Calculated properties

Boltzmann equation in PET-MAD, on a structure that the potential relaxed and DFT didn't run on zinc gallate in #227, temperature: 300 finished: Tr(κ_L)/3 at 300 K (BTE, ML interatomic potential) = 21.10 W m-1 K-1, lattice thermal conductivity along the most conductive direction at 300 K from the Boltzmann transport equation with a machine-learned potential = 21.10 W m-1 K-1, κ_L along the lowest-κ direction at 300 K (MLIP, BTE) = 21.10 W m-1 K-1, max-to-min anisotropy ratio of the phonon thermal conductivity at 300 K from BTE calculations with a machine-learned force field = 1.00, average isotopically pure lattice thermal conductivity at 300 K (BTE, machine-learning potential) = 21.46 W m-1 K-1, avg. phonon linewidth/frequency (300 K, BTE, ML potential) = 1.60 %; vs observed: thermal conductivity = 19.46 W/(m K) (polycrystal, 295 K)
a fit to the RPA's screening (on r²SCAN's bands) run on Ti2Sn3O10 in #35 finished: inverse screening length μ = 1.42 Å⁻¹
optB86b-vdW run on K3BrCl2 in Immm finished: volume = 32.1 Å³/atom
DFT-HSE06 run on dolomite-type SrSn(BO3)2 in #148 finished: HSE06 BTE lattice thermal conductivity κ_L in the best-conducting direction at 300 K = 8.95 W m-1 K-1
linear response in r²SCAN run on CsCl-type AgZn finished: electron-phonon mass enhancement parameter λ = 0.40
DFT-r2SCAN run on Na3Nb4O12 in #1 finished: shear modulus = 54 GPa, elastic modulus = 138 GPa
DFT-r2SCAN run on Fe5Ir7 in Cmmm finished: 1/α at 30.4 nm (TDDFT) = 14.6 nm, 1/α at 58.4 nm (TDDFT) = 4.5 nm, reflectance at a wavelength of 30.4 nm from time-dependent density functional theory = 1.87 %, reflectance at a wavelength of 58.4 nm from time-dependent density functional theory = 23.1 %
DFT-r2SCAN run on SrTi2O5 in Pnma, (100) surface finished: valence band maximum below the vacuum level = 5.57 eV
the Boltzmann equation for a metal (r²SCAN, scaled by Ziman's formula, with PBEsol's spin-orbit correction) run on CaPt3B in #99 finished: r2SCAN Ziman electron-phonon resistivity at 77 K, SOC-corrected where applicable = 4.41 μΩ-cm
r²SCAN+DMFT at 600 K with a fixed double counting, paramagnetic, with an assumed rate for phonons run on FeCo5Al4 in P4/mmm finished: DMFT resistivity at 600 K = 130 μΩ-cm, paramagnetic DMFT Seebeck coefficient at 600 K = -14 uV/K
Eliashberg theory (on r²SCAN's linear response, with PBEsol's spin-orbit correction) run on HfZrN2 in #166 finished: γ (r2SCAN, with SOC correction if any) = 5.48 mJ/(mol K²), anisotropic Migdal–Eliashberg critical temperature T_c (r²SCAN, SOC-corrected where applicable) = 13.5 K, electron-phonon mass enhancement parameter λ = 0.874, superconducting critical temperature T_c (isotropic Migdal–Eliashberg, r2SCAN, with any spin–orbit coupling correction) = 12.7 K, superconducting gap variation across the Fermi surface (r2SCAN, SOC-corrected where applicable) = 47 %, clean-limit London penetration depth (r2SCAN, with any spin-orbit correction) = 35 nm
DFT-r2SCAN run on Fe2MnSi in #216 finished: largest site-resolved magnetic moment = 3.12 μB, spontaneous magnetization = 1.97 T, absolute value of the spin polarization at E_F = 41 %, min(E_non-FM) − E_FM = 14 meV per magnetic atom; vs observed: Fe2MnSi (Fm-3m): saturation moment per atom = 0.55 μB (polycrystal, 3 K, vibrating sample magnetometry)
DFT-r2SCAN run on Nd2Cu2Hg in #127 finished: ΔE_f = -0.31 eV atom⁻¹
vdW-DF3-opt2 run on monoclinic NbTe2 in C2/m finished: net spin moment = 0.00 μB per atom
DFT-r2SCAN run on SrSb in P-62m finished: net spin moment = 0.00 μB per atom
DFT-r2SCAN run on ZrNi6Si6 in P6/mmm finished: net spin moment = 0.00 μB per atom